DFT results

SrCaGe (F-43m) was studied in PET-OMat-S+D3(BJ) (machine-learned potential) (remark: without LO-TO splitting), where its highest optical phonon frequency at Γ equals 160 cm⁻¹. A sheet of Hf3VSe6Te2 (Pm) (1 layer) was studied in r²SCAN, where its average DOS within approximately ±0.2 eV of the Fermi level equals 0.268 states/eV per atom, its spin polarization near the Fermi level equals 60.95 % and its maximum local spin moment equals 1.618 μ_B. Within r²SCAN, a (101)-oriented CsCo2P2 surface (I4/mmm) (d_slab = 14.1 Å) is found to have a workfunction of 3.82 eV. Within r2SCAN+SOC, VNbCSn (P-3m1) is found to have an average DOS within approximately ±0.4 eV of the Fermi level of 0.589 states/eV per atom. Within rev-vdW-DF2, Ta3NbV (C2/m) is found to have a theoretical energy gap of 0.00 eV. Within HSE06, RbMnP (P4/nmm) is found to have an average DOS within approximately ±0.2 eV of the Fermi level of 0.449 states/eV per atom, a spin polarization near the Fermi level of 16.09 % and a maximum local spin moment of 3.644 μ_B. As measured, it has an ordered moment of 3.87 μB (powder, for Mn, 12.5 K, neutron diffraction). IrBiP (P21/c) was studied in PET-OMat-S (machine-learned potential), where its formation energy equals -0.37 eV atom⁻¹. Within r2SCAN+D4, S substituting for O (5-fold site) in Na2BaMgP2O8 (P-3) (1 in 24) is found to have a substitution energy E_sub of 3.33 eV. The (110) surface of cobalt phosphosulfide (CoPS) (Pmn2_1) (d_slab = 13.3 Å) was studied in SCAN+rVV10, where its electron affinity equals 4.96 eV. Within r2SCAN+rVV10, a nanosheet of TiNbSe (P4/nmm) (2 layers thick) is found to have a workfunction of 4.43 eV. BaSr2FeSn2O9 (P-3m1) was studied in HSE06, where its formation energy equals -2.13 eV atom⁻¹. D019 MoCo3 (P6_3/mmc) was studied in AM05, where its average DOS within approximately ±0.4 eV of the Fermi level equals 0.983 states/eV per atom, its spin polarization near the Fermi level equals -3.55 % and its maximum local spin moment equals 0.340 μ_B.